Calculated properties

In experiments on Na4MgSi2Se6 (C2), the band gap is 2.85 eV (UV-vis-NIR diffuse reflectance), the band gap is 2.85 eV (monoclinic) and the density is 3.506 g/cm³ (monoclinic, from X-ray cell). At the r2SCANh level, monoclinic Na4MgSi2Se6 in C2 shows a computed minimum direct band gap of 3.93 eV, a computed E_g (with SOC) of 3.83 eV, a density ρ of 3.52 g/cm³ and an energy above the convex hull of competing phases of -15 meV/atom.
At the HSE06 level, rhombohedral HoH2Cl in R-3m (remark: 4f levels left out) shows a computed minimum direct band gap of 2.70 eV and a computed E_g (with SOC) of 2.44 eV.